GGA-PBEsol predicts that Li₄H₃Cl [Pm3̄m, cubic] has a K0 of 35 GPa.
r2SCAN meta-GGA gives YLi₂B₂C [I4/mmm, tetragonal] a K0 of 80 GPa.
PET-OMAD-S (machine-learned potential) gives Cd₂TiSnO₆ [R3, rhombohedral] a K0 of 148 GPa.
GGA-PBEsol gives beta-CoGa a K0 of 201 GPa.
GFN1-xTB (tight binding) gives Al₃PAs₂ [P3m1, trigonal] a K0 of 68 GPa.
When unstrained CdTe (cubic ZnS type, F-43m) is measured, the bulk modulus is 42 GPa (mean cation polyhedral modulus, equals crystal's by symmetry). GGA-PBEsol predicts that cubic cadmium(II) telluride (+0.8% uniaxial deformation along [110]) has a K0 of 41 GPa.
GGA-PBEsol predicts that rock-salt titanium monoboride has a K0 of 184 GPa.
As measured, Ir0.5Pt0.5 (fcc solid solution, Fm-3m) has a bulk modulus of 321 GPa (300 K, synchrotron XRD in diamond anvil cell). GGA-PBE gives IrPt [P4/mmm, tetragonal] a K0 of 298 GPa.
TPSS predicts that GaAlPSb [Pmm2, orthorhombic] has a K0 of 62 GPa.
GGA-PBEsol predicts that Si₃C₅ [P4̄3m, cubic] has a K0 of 250 GPa.
Experiment gives AlAs (zincblende, F-43m) at ambient pressure a bulk modulus of 77 GPa. GGA-PBEsol gives zinc-blende aluminium arsenide [F4̄3m, cubic] (P = 2 GPa) a K0 of 81 GPa.
GGA-PBEsol predicts that C14 YOs2 [P63/mmc] has a K0 of 233 GPa.
GGA-PBEsol predicts that Zr₂NbCN₂ [I4mm, tetragonal] has a K0 of 274 GPa.
PET-OMAD-S (machine-learned potential) gives TiTaZrAl5 [P4/mmm] a K0 of 110 GPa.
PET-OMAD-S (machine-learned potential) gives LiPt₂ [Fd3̄m, cubic] a K0 of 156 GPa.
GGA-PBEsol gives InAlSb2 [P3m1] a K0 of 48 GPa.